Computed values

Cd3SSe2 (space group Cm, no. 8), neutral V_S (site 2 of 2), supercell size: 24 atoms, reference: pure elements; DFT-LDA (remark: doubtful: it includes the strain energy of another functional's geometry); defect formation energy: 3.02 eV
Nb2CN (space group Pm, no. 6), B_C (site 1 of 4), B doping level: 25%; r2SCAN meta-GGA; density of states within about 0.4 eV of the Fermi level: 0.326 states/eV per atom
CuPt-ordered In0.5Ga0.5Sb, As_Sb (next to 3 Ga and 1 In), substitution level 1/14; MACE-MPA-0 (machine-learned potential); substitution energy: -0.04 eV
(11-20) InAlCTe surface (space group R3m, no. 160), 3.9 Å thin film; DFT (PBEsol); ionization potential: 5.12 eV
Sc4In3N7 (space group R-3m, no. 166); DFT (PBE); energy of formation: -0.95 eV per atom
CdCl2 (space group R-3m), sheet, 3 layers; rev-vdW-DF2; calculated band gap: 3.51 eV [measured: bulk CdCl2 (R-3m): band gap 6.4 eV (single crystal, near-normal-incidence reflectance)]
LaYPt4Si4 (space group Cmmm, no. 65), neutral Si_Pt (site 1 of 2), supercell size: 30 atoms, reference: pure elements; DFT (PBEsol); defect formation energy: 1.08 eV
Y2CoAgSb2 (space group R3m); DFT (PBEsol); lattice constant a: 4.552 Å; lattice constant c: 22.31 Å; density: 7.319 g/cm³; mean distance to the nearest neighbour: 2.695 Å; shortest distance between two atoms: 2.575 Å